{"compound": "LiSi₈As₃", "space_group": "P2₁/m", "method": "r2SCAN meta-GGA", "formation energy [eV per atom]": -0.13}
{"compound": "SrBiO3", "space_group": "R-3", "method": "r2SCAN meta-GGA", "volume [Å³ per atom]": 15.7, "measured": "SrBiO3 (P21/c): volume = 15.38 Å³/atom (diffraction)"}
{"compound": "AcVO₄ (actinium vanadium oxide)", "space_group": "P2₁/c", "system": "(130) face", "method": "r2SCAN meta-GGA", "surface energy [J/m²]": 0.67}
{"compound": "Fe2BeB2", "space_group": "P4/mbm", "method": "r2SCAN meta-GGA", "bulk modulus [GPa]": 239}
{"compound": "GaAl(NH₃)Se₃", "space_group": "P2₁", "method": "HSE06 hybrid DFT", "band gap of a free layer in HSE06 [eV]": 1.98}
{"compound": "Li4MgO3", "space_group": "Imm2", "system": "(010) surface", "method": "RPBE", "adsorption energy of H by RPBE [eV]": 0.68}
{"compound": "YZr₂V₃N₃ (yttrium zirconium vanadium nitride)", "space_group": "Pmm2", "method": "r2SCAN meta-GGA", "largest atomic moment [μB]": 0.97, "magnetisation [T]": 0.00, "size of the spin polarisation at Fermi level [%]": 6}
{"compound": "InAlS₃ (indium aluminum sulfide)", "space_group": "P6₁", "system": "Be on the Al site", "method": "the study of a defect (r²SCAN, against HSE06's band edges, with one trapped carrier's self-interaction removed)", "defect's formation energy in mid-gap, under the growth that favours it [eV]": 0.56}
{"compound": "MnV₂O₃ (manganese vanadium oxide)", "space_group": "Cmcm", "method": "HSE06 hybrid DFT", "calculated band gap [eV]": 2.84}
{"compound": "Ag₂InGaSe₄ (silver indium gallium selenide)", "space_group": "I4̄", "method": "the study of doping limits (r²SCAN+rVV10, against HSE06's band edges)", "n-type doping limit below the conduction-band bottom [eV]": 0.12, "p-type doping limit above the valence-band top [eV]": -0.01, "lower doping limit [eV]": -0.01}
{"compound": "Mn₂FeRh₃Sb₂ (manganese iron rhodium antimonide)", "space_group": "P4̄m2", "method": "r2SCAN meta-GGA", "bulk modulus [GPa]": 181}
{"compound": "Mn₂CoAs₃ (manganese cobalt arsenide)", "space_group": "P3̄m1", "method": "r2SCAN meta-GGA", "volume [Å³ per atom]": 16.1}
{"compound": "Ni₃(PO₄)₂", "space_group": "Cmce", "system": "ion: Cu, by: interstitial, directions: 1", "method": "a learned potential (on structures that it relaxed and DFT didn't)", "migration barrier for interstitial Cu along the easiest path, by a learned potential [eV]": 1.68}
{"compound": "W3Ni4Pt2", "space_group": "Immm", "method": "r2SCAN meta-GGA", "shear modulus [GPa]": 117, "Young's modulus [GPa]": 309}
{"compound": "Y7ThN8", "space_group": "P4/mmm", "method": "r2SCAN meta-GGA", "net magnetic moment [μB per atom]": 0.00}
{"compound": "CdGeN₂(110)", "space_group": "I4̄2d", "method": "r2SCAN meta-GGA", "ionization potential [eV]": 5.77}